PBE0@PBE run on ordered Sn0.5Ge0.5Se, ultrathin sheet (remark: doubtful) finished: ionization energy = 4.6 eV
DFT-PBEsol run on zinc-blende Si0.5Ge0.5, (001) plane strained biaxially by -1.6% (remark: without LO-TO splitting) finished: maximum zone-center phonon frequency (no LO-TO splitting) = 416 cm-1; vs observed: Si0.5Ge0.5 (diamond-type random alloy, Fd-3m): highest zone-centre phonon = 490 cm⁻¹ (film, 300 K, Raman scattering)
DFT-PBE run on Sr2ZrHfO6 (Amm2) finished: longest O–X distance (X = first-shell neighbor) = 2.121 Å
DFT-PBE run on KYHf2O6 (#225), at the lattice parameters of KLaHf2O6 finished: mean NN distance = 2.242 Å, average distance from the Y site to its 12 nearest neighbors = 2.928 Å
DFT-PBE run on Zn2SnGeO6 (R3) finished: hole eff. mass (directional harmonic avg.) = 2.339 m₀
DFT-PBEsol run on TaNbO5 (#10) finished: average volume per atom = 14 Å³/atom
DFT-PBEsol run on Na3LiBr4 (P-43m) finished: electron band mass = 0.40 m₀
PBE+D3(BJ) run on zinc germanium dinitride (ZnGeN2) (#166) finished: Debye temperature Θ_D from the average sound velocity = 597.3 K
PBE+D3 run on MgZn5O6 (#8), -1.2% uniaxial strain parallel to [100] finished: electron band mass = 0.20 m₀
DFT-PBE run on Pt3ZnO4 (Pm-3n) finished: computed E_gap = 0.0 eV
PET-MAD-S 1.6 (machine-learned potential) run on ordered Ga0.5Al1.5O3 (#8), [100]–[010] shear strain: +1.2% finished: strain energy = 0.526 meV atom⁻¹, shear component of the stress tensor = 1.468 GPa
DFT-PBE run on Ta5NbN6 (#8), at p = 10 GPa finished: average DOS within approximately ±0.4 eV of the Fermi level = 0.110 states/eV per atom
PET-MAD-S 1.6 (machine-learned potential) run on GeSi3C3Sn (#25), +3% uniaxial strain parallel to [100] finished: average volume per atom = 14 Å³/atom
DFT-PBEsol run on Re2VS4Se2, sheet, +4% biaxial strain in its plane finished: mean NN distance = 2.397 Å, distance between the outermost atomic planes = 3.115 Å, shortest center-to-vertex distance in the S coordination polyhedron = 2.347 Å, longest S–X distance (X = first-shell neighbor) = 2.442 Å
DFT-PBEsol run on ordered Si0.25Ge0.75O2 (#5), -1% uniaxial strain parallel to [010] finished: computed E_gap = 3.8 eV
DFT-PBE run on ordered In0.25Ga0.625Al0.125N (#156), (0001) plane strained biaxially by +1.6% finished: out-of-plane strain normal to (0001) = -0.819 %
DFT-PBEsol run on ordered In0.5Ga0.5As0.5P0.5 (#8), -3% equibiaxial strain in (010), other strain components zero finished: computed lowest direct band-gap energy E_dir = 0.365 eV
PET-OMAD-S (machine-learned potential) run on CdHgTe2 (P3m1) (remark: without LO-TO splitting) finished: maximum zone-center phonon frequency (no LO-TO splitting) = 143 cm-1
DFT-PBEsol run on Cu3In3N2Bi2 (#99) finished: average DOS within approximately ±0.2 eV of the Fermi level = 0.442 states/eV per atom
DFT-PBEsol run on alpha-caesium lead bromide, +3% uniaxial strain parallel to [110] (remark: without LO-TO splitting) finished: maximum zone-center phonon frequency (no LO-TO splitting) = 102 cm-1
PET-OMAD-S (machine-learned potential) run on PdAu (#166), -1.5% equibiaxial strain in (10-10), other strain components zero finished: strain energy = 9.085 meV atom⁻¹, average in-plane stress (tensile positive) = -6.469 GPa
DFT-PBE run on ordered ZrCoSb0.75P0.25 (#215) (remark: doubtful) finished: electron band mass = 1.85 m₀
DFT-PBE run on Zr2FeCo3 (R-3m) finished: average DOS within approximately ±0.2 eV of the Fermi level = 1.075 states/eV per atom, near-E_F spin polarization = -28.05 %, highest spin moment of any atom = 1.946 μ_B
PET-OMAD-S+D3(BJ) (machine-learned potential) run on HfSSe (#156), +2% uniaxial strain parallel to [11-20] finished: lowest zone-centre optic mode frequency (negative when imaginary) = 112.2 cm-1
SevenNet-0+D3(BJ) (machine-learned potential) run on CdHg4S5 (I-4m2) finished: C44 = 13.54 GPa, ν (Hill average) = 0.429, isotropic aggregate V_P = 3.078 km s⁻¹, aggregate shear-wave velocity V_S = 1.087 km s⁻¹, Debye temperature Θ_D from the average sound velocity = 124.3 K
optB86b-vdW run on V2Te3 (R-3), +2% biaxial strain in the (0001) plane finished: average DOS within approximately ±0.2 eV of the Fermi level = 1.012 states/eV per atom, near-E_F spin polarization = 90.17 %, highest spin moment of any atom = 2.069 μ_B
MACE-MPA-0 (machine-learned potential) run on hcp copper (#194), +2% uniaxial strain parallel to [11-20] finished: strain energy = 1.651 meV atom⁻¹, stress along the uniaxial loading direction (positive for tension) = 2.087 GPa
DFT-r2SCAN run on ordered Cd0.2Mg0.8O (#119) (remark: doubtful) finished: hole eff. mass (directional harmonic avg.) = 1.638 m₀
DFT (LDA) run on Ba2RuTaO6 (#123) finished: average DOS within approximately ±0.2 eV of the Fermi level = 0.391 states/eV per atom, near-E_F spin polarization = -5.91 %, highest spin moment of any atom = 0.394 μ_B
mBJ run on ordered PbS0.5Se0.5 (#166) finished: computed E_gap = 1.1 eV; vs observed: PbS0.5Se0.5 (alloy, Fm-3m): band gap = 0.33 eV (300 K)
DFT-r2SCAN run on Hf3W3C5 (#8), (001) plane strained biaxially by +1% finished: average DOS within approximately ±0.4 eV of the Fermi level = 0.352 states/eV per atom, strain energy = 3.547 meV atom⁻¹, average in-plane stress (tensile positive) = 4.716 GPa
DFT-PBE run on ordered Ta0.5Nb0.5P (#44) finished: lowest zone-centre optic mode frequency (negative when imaginary) = 157.3 cm-1